DFT results

According to WC, CsCl-type LiPd [Pm-3m] has a polycrystalline longitudinal elastic wave velocity vl of 4.147 km s⁻¹, a shear sound speed (polycrystalline) of 2.111 km s⁻¹ and a Debye temperature from elastic constants of 301.2 K.

At the DFT-r2SCAN level, TiCo2Al [P4/mmm] shows a polycrystalline longitudinal elastic wave velocity vl of 7.076 km s⁻¹, a shear sound speed (polycrystalline) of 4.142 km s⁻¹ and a Debye temperature from elastic constants of 592.7 K.

At the PET-OMAD-S (machine-learned potential) level, epsilon-FeSi shows a polycrystalline longitudinal elastic wave velocity vl of 7.666 km s⁻¹, a shear sound speed (polycrystalline) of 4.427 km s⁻¹ and a Debye temperature from elastic constants of 664.8 K. Experiment gives FeSi (P213) a Debye temperature of 680 K (single crystal, from elastic constants, from measured low-temperature elastic constants).

At the PET-OMat-S (machine-learned potential) level, Rb2TaCl6 [No. 225] shows a polycrystalline longitudinal elastic wave velocity vl of 2.381 km s⁻¹, a shear sound speed (polycrystalline) of 1.272 km s⁻¹ and a Debye temperature from elastic constants of 135.5 K.

According to MACE-MPA-0 (machine-learned potential), antiperovskite La3InO has a polycrystalline longitudinal elastic wave velocity vl of 4.109 km s⁻¹, a shear sound speed (polycrystalline) of 2.305 km s⁻¹ and a Debye temperature from elastic constants of 257.9 K.

According to CHGNet 0.3.0 (machine-learned potential), Nb [No. 229] has a polycrystalline longitudinal elastic wave velocity vl of 4.161 km s⁻¹, a shear sound speed (polycrystalline) of 1.077 km s⁻¹ and a Debye temperature from elastic constants of 138.4 K. Measurements on Nb (Im-3m) find a longitudinal speed of sound of 5.033 km/s (bcc, polycrystal, textured, <110> along BD), a transverse speed of sound of 2.092 km/s (293 K) and a Debye temperature of 275 K (bcc, calorimetric, approximate).

At the AM05 level, rock-salt SnSe [Fm-3m] shows a polycrystalline longitudinal elastic wave velocity vl of 3.938 km s⁻¹, a shear sound speed (polycrystalline) of 2.273 km s⁻¹ and a Debye temperature from elastic constants of 252.4 K. Measurements on SnSe (Pnma) find a transverse speed of sound of 1.25 km/s (ultrasonic pulse echo). Measurements on SnSe (orthorhombic distorted rock salt, Pnma) find a Debye temperature of 188 K (300 K). Measurements on SnSe (α, Pnma) find a longitudinal speed of sound of 2717 m/s.

According to PET-OMAD-S (machine-learned potential), B2 NiAl [Pm-3m] has a polycrystalline longitudinal elastic wave velocity vl of 6.262 km s⁻¹, a shear sound speed (polycrystalline) of 3.186 km s⁻¹ and a Debye temperature from elastic constants of 467.8 K.